Simulation summary

formula & space group & system & theory & remark & result & measured \\
\hline
HfTi2SiO8 & Cmm2, no. 35 & at p = 3 GPa & PBEsol0 & - & theoretical E_g 4.1 eV & - \\
silver lead aluminum telluride AgPbAlTe3 & Cm, no. 8 & - & DFT-HSE06 & - & enthalpy of formation -0.4 eV per atom & - \\
titanium niobium boride TiNb3B4 & Cm, no. 8 & - & DFT-PBEsol & - & K_0 263 GPa & - \\
Ga2TeSe & R3m, no. 160 & ε_biax = +3% in the (0001) plane & HSE03 & - & theoretical E_g 0.7 eV & GaTe0.5Se0.5 (alloy, monoclinic, C2/m): band gap 1.8 eV (nanostructure, photoluminescence) \\
SrPbSSe & P4/mmm & - & DFT-r2SCAN & - & enthalpy of formation -1.5 eV per atom & - \\
intermetallic Pt2Cu & P63/mmc, no. 194 & - & LDA+SOC & - & theoretical E_g 0.0 eV & - \\
Ti6GaSn2 & P-62m & - & r2SCAN+SOC & - & DOS near E_F (about ±0.2 eV) 0.773 states/eV per atom & - \\
intermetallic MoIr3 & P63/mmc, no. 194 & ε_biax = -0.75% in the (0001) plane & PET-OMat-S (machine-learned potential) & - & energy difference ΔE with respect to the unstrained lattice 3.128 meV per atom; mean in-plane stress σ_∥ (positive = tensile) -5.115 GPa & - \\
intermetallic Y3ZnAl2 & P4/mmm, no. 123 & - & DFT-PBEsol & - & lowest optical phonon frequency at Γ (imaginary shown as negative) 96.78 cm⁻¹; phonon-limited basal-plane resistivity at room temperature 34.02 μΩ·cm; c-axis resistivity due to electron-phonon scattering at room temperature 42.41 μΩ·cm; electron-phonon interaction constant lambda 0.292; electronic mean free path ℓ at room temperature 7.091 nm & - \\
intermetallic LiAgAl2 & P4/mmm, no. 123 & - & PET-OMat-S (machine-learned potential) & - & lowest optical phonon frequency at Γ (imaginary shown as negative) 135.2 cm⁻¹ & - \\
FeB (iron monoboride) & P-6m2, no. 187 & ε_biax = +2.25% in the (11-20) plane & DFT-PBEsol & - & atomic volume 8 Å3/atom & unstrained FeB (Pnma): volume 8.23 Å³/atom (300 K, diffraction) \\
K3PS3 & R3m, no. 160 & - & evGW0+BSE & - & lowest direct exciton binding energy 1.314 eV; lowest bright exciton energy 4.217 eV; refractive index at λ = 589 nm from the Bethe–Salpeter equation 1.976 & - \\
SrCa3Mg2Se6 & C2 & - & DFT-PBEsol & - & atomic volume 24 Å3/atom & - \\
rocksalt barium oxide & - & ε_biax = +0.5% in the (001) plane & PET-OMat-S (machine-learned potential) & - & lowest optical phonon frequency at Γ (imaginary shown as negative) 78.18 cm⁻¹ & - \\
Li2O & Fm-3m & +0.5% uniaxial strain along [001] & DD-RSH-CAM & - & theoretical E_g 8.8 eV & unstrained Li2O (Fm-3m): optical gap 6.6 eV (optical absorption) \\
potassium lutetium oxide KLuO2 & P63/mmc, no. 194 & - & AM05 & - & CBM effective mass 0.40 m0 & - \\
Sc2InAl3N6 & P3m1 & on the lattice of Sc2GaAl3N6 & N12 & - & theoretical E_g 1.0 eV & - \\
hafnium titanium telluride HfTiTe4 & P2/m, no. 10 & at p = 1.5 GPa & r2SCAN+D3(BJ) & - & DOS near E_F (about ±0.2 eV) 0.326 states/eV per atom & - \\
InGa3Sb2 & P-3m1 & - & DFT-HSE06 & - & theoretical E_g 0.0 eV & - \\
Rb2LuGaBrCl5 & P1, no. 1 & - & DFT-PBEsol & - & CBM effective mass 0.69 m0 & - \\
NbTe2Br2 & P-1, no. 2 & ε_biax = +1.5% in the (001) plane & rVV10 & without LO-TO splitting & top zone-centre optical mode 246 cm⁻¹ & - \\
AuMg2GaO4 & I-42m & - & DFT-r2SCAN & - & atomic volume 13 Å3/atom & - \\
lithium chromium selenide LiCrSe2 & R3m, no. 160 & - & DFT-r2SCAN & - & magnetic moment 0.8 Bohr magnetons per atom & - \\
Cs2Pt (cesium platinide) & Fm-3m, no. 225 & - & DFT-r2SCAN & - & a 8.150 Å; ρ_calc 5.654 g/cm^3; average nearest-neighbor distance ⟨d_NN⟩ 3.529 Å & - \\
Ba2Y2AgAuSe2Te4 & Amm2 & - & SevenNet-0 (machine-learned potential) & - & atomic volume 31 Å3/atom & - \\
magnesium zinc selenide Mg3ZnSe4 & R-3m, no. 166 & - & PET-OMAD-S (machine-learned potential) & - & elastic tensor component C44 38.34 GPa; Poisson's ratio (Voigt–Reuss–Hill average) 0.263; longitudinal sound velocity v_l (polycrystalline) 4.938 km s⁻¹; transverse sound velocity v_t of the polycrystalline aggregate 2.801 km s⁻¹; elastic Debye temperature θ_D 343.0 K & - \\
rocksalt indium monoselenide & Fm-3m, no. 225 & ε_[001] = +1%, uniaxial & PET-OMAD-S (machine-learned potential) & - & lowest optical phonon frequency at Γ (imaginary shown as negative) 86.26 cm⁻¹ & - \\
Zn2Si2PAs3 & C2, no. 5 & ε_biax = +1% in the (001) plane & DFT-r2SCAN & - & lowest optical phonon frequency at Γ (imaginary shown as negative) 87.58 cm⁻¹; orientationally averaged electronic relative permittivity ε_r,∞ 10.68; long-wavelength index of refraction (isotropic average) 3.267 & - \\
Sb2S2Se & R-3m, no. 166 & under biaxial strain of -2.25% in the (0001) plane, other dimensions fixed & rVV10 & - & lowest optical phonon frequency at Γ (imaginary shown as negative) 55.53 cm⁻¹ & - \\
Sb3AsN4O4 & P1, no. 1 & - & DFT-HSE06 & - & atomic volume 19 Å3/atom & - \\
BePb3STe3 & R3m, no. 160 & - & r2SCAN0 & - & theoretical E_g 1.9 eV & - \\
HfSeTe & P3m1, no. 156 & ε_biax = +3% in the (0001) plane & optB88-vdW & - & energy difference ΔE with respect to the unstrained lattice 15.32 meV per atom; mean in-plane stress σ_∥ (positive = tensile) 2.898 GPa & - \\